DFT results

Fe2AlB2 MAB phase by r2SCAN → near-Fermi-level density of states (DOS, window half-width ≈ 0.2 eV) 0.139 states/eV per atom, spin polarization around the Fermi energy 66.96 %, max. atomic spin moment ms 1.603 μ_B; vs observed: ordered moment = 1.4 μB (orthorhombic AlFe2B2 type, for Fe, neutron powder diffraction)
Nb2IrRh [P4/mmm] by WC → near-Fermi-level density of states (DOS, window half-width ≈ 0.2 eV) 0.788 states/eV per atom, average electron speed at the Fermi level 5.199 10⁵ m/s